First-principles data

1. ordered Ge₀.₂₅Si₀.₇₅O₂ in P3, -1% biaxial strain in the (0001) plane: DFT-r2SCAN volume 15.9 Å³ per atom
2. Ba₂TiTaO₆ in P4/mmm, +2% biaxial strain in the (100) plane: PET-OMat-S (machine-learned potential) volume 14.1 Å³ per atom
3. manganese silicon nitride in Pna2₁, no spin: DFT-PBEsol volume 9.4 Å³ per atom [experiment: MnSiN2 (Pna21): volume = 10.89 Å³/atom (diffraction)]
4. ordered GaP₀.₂₅As₀.₇₅ in R3m, -4.5% uniaxial strain along [0001]: DFT-PBE volume 22.3 Å³ per atom
5. InFeO₃ in Pm3̄m: SevenNet-0 (machine-learned potential) volume 11.4 Å³ per atom [experiment: InFeO3 (P63/mmc): volume = 11.67 Å³/atom (296 K, diffraction)]
6. cubic indium(III) arsenide in F4̄3m, +1% biaxial strain in the (110) plane: SevenNet-l3i5 (machine-learned potential) volume 30.0 Å³ per atom [experiment: unstrained InAs (F-43m): volume = 27.79 Å³/atom (diffraction)]
7. Sc₂Fe₄Al₃B₃ in Cmcm: DFT-PBE volume 12.4 Å³ per atom
8. B2 NiAl in Pm-3m: DFT-PBE volume 12.1 Å³ per atom [experiment: volume = 11.96 Å³/atom (diffraction)]
9. SnGeSiO₆ in Cc: SevenNet-0 (machine-learned potential) volume 13.1 Å³ per atom
10. ordered Sn₀.₁₂₅Ge₀.₁₂₅Si₀.₇₅ in Cm, Cm order with 67% unlike pairs: PET-OMat-S (machine-learned potential) volume 22.4 Å³ per atom
11. Ta₃VSe₁₀ in Amm2: DFT-r2SCAN volume 32.1 Å³ per atom
12. Cr₂CN in R3̄m, spins alternating (0001) planes: DFT-PBE volume 8.8 Å³ per atom
13. Cd₃InAlO₆ in R3m, at 10 GPa: PET-OMat-S (machine-learned potential) volume 13.6 Å³ per atom
14. HfTiB4 in P6/mmm, +1.2% uniaxial strain along [0001]: WC volume 9.2 Å³ per atom
15. ordered Ge₀.₅Sn₀.₅O₂ in P4̄m2: rigid-ion Morse (force field) volume 11.3 Å³ per atom
16. PtZn₂ in Fm3̄m: DFT-PBE volume 17.8 Å³ per atom
17. Sr2HfRuO6 in P4/mmm, -3% biaxial strain in the (110) plane: DFT-PBE volume 12.7 Å³ per atom
18. SnGe3Te4 in Pm: rev-vdW-DF2 volume 29.1 Å³ per atom
19. Sr2PtO2S2 in Imm2, at 9 GPa: DFT-PBE volume 17.6 Å³ per atom
20. BiRuO₃ in R3m: MACE-MPA-0 (machine-learned potential) volume 13.5 Å³ per atom
21. TaNbC2 in R-3m: DFT-PBE volume 11.2 Å³ per atom
22. A15 Cr₃Pt, started as Pm-3n: DFT-r2SCAN volume 12.4 Å³ per atom [experiment: volume = 13.08 Å³/atom (diffraction)]
23. 1T-HfSe2 in P-3m1: optB88-vdW volume 25.6 Å³ per atom
24. WGePbO6 in P2: DFT-PBEsol volume 20.7 Å³ per atom
25. WReS₃Se in P3m1: PBE+D3(BJ) volume 18.0 Å³ per atom
26. SrMnSi2 in I4/mmm: DFT-PBE volume 21.4 Å³ per atom
27. cubic perovskite cesium germanium triiodide: DFT-PBE volume 44.2 Å³ per atom [experiment: CsGeI3 (R3m): volume = 42.79 Å³/atom (293 K, diffraction)]
28. MnBr2 in C2/m, at 1 GPa: vdW-DF-C09 volume 24.3 Å³ per atom
29. TaNb₃C₂N₂ in R3̄m, -1.6% biaxial strain in the (0001) plane: MACE-MPA-0 (machine-learned potential) volume 11.0 Å³ per atom
30. AlBAs₂ in R3m, +2.4% uniaxial strain along [1-100]: PET-MAD-S 1.6 (machine-learned potential) volume 18.5 Å³ per atom
31. TaVMoO₈ in Cm, at 2.5 GPa: DFT-PBEsol volume 13.0 Å³ per atom
32. cubic aluminium phosphide, -1.5% uniaxial strain along [110]: PET-OMat-S (machine-learned potential) volume 20.7 Å³ per atom